First-principles data

Task: estimate the PET-OMat-S (machine-learned potential) result for Hf5MoC4 (P-3m1) (at 6 GPa).
Answer: V/N 14 Å³ per atom

Q: What does DFT (PBE) give for rhombohedral LaAlO3 (R-3c)?
A: The V/N is 11 Å³ per atom.
As measured, it has a volume of 10.85 Å³/atom (diffraction).

Task: estimate the DFT (PBEsol) result for tetragonal TlInTe2.
Answer: V/N 31 Å³ per atom
In experiments on it, the volume is 32.28 Å³/atom (diffraction).

Task: estimate the EAM (force field) result for NiAgCu2 (P2) (+1.5% biaxial strain in the (001) plane).
Answer: V/N 14 Å³ per atom

Q: What does r2SCAN+rVV10 give for PdPtS2 (R3m)?
A: The V/N is 18 Å³ per atom.

Q: What does rSCAN give for InGaAlSb3 (P3m1)?
A: The V/N is 31 Å³ per atom.

Q: What does r2SCAN meta-GGA give for In4Al2P3Sb3 (Cm) (+2.4% uniaxial strain along [100])?
A: The V/N is 28 Å³ per atom.

Task: estimate the DFT (PBEsol) result for KYF4 (R-3m).
Answer: V/N 16 Å³ per atom
Measurements on KYF4 (P32) find a volume of 15.83 Å³/atom (293 K, diffraction).

Task: estimate the rev-vdW-DF2 result for LuZn3PAs2 (P-6m2) (+1% uniaxial strain along [0001]).
Answer: V/N 26 Å³ per atom

Task: estimate the PET-OMAD-S (machine-learned potential) result for Co2NiSi6 (I4/mmm).
Answer: V/N 13 Å³ per atom

Q: What does PET-MAD-S 1.6 (machine-learned potential) give for ZrTaAl2 (P3m1)?
A: The V/N is 18 Å³ per atom.

Q: What does r2SCAN meta-GGA give for Hf4CoIr3Sb4 (P-43m) (+3% uniaxial strain along [111])?
A: The V/N is 20 Å³ per atom.

Q: What does DFT (PBEsol) give for In4Al2As3Sb3 (P3m1) (+1.6% uniaxial strain along [11-20])?
A: The V/N is 30 Å³ per atom.

Q: What does PET-OMat-S (machine-learned potential) give for Fe3Pt4Ni5 (Amm2)?
A: The V/N is 13 Å³ per atom.

Task: estimate the PET-OMAD-S+D3(BJ) (machine-learned potential) result for ZrTiN2O (Cc) (-3% biaxial strain in the (001) plane).
Answer: V/N 11 Å³ per atom

Task: estimate the DFT (PBEsol) result for anti-Ruddlesden-Popper Ca4Sb2O.
Answer: V/N 25 Å³ per atom
Experiment gives Ca4Sb2O (I4/mmm) a volume of 25.53 Å³/atom (diffraction).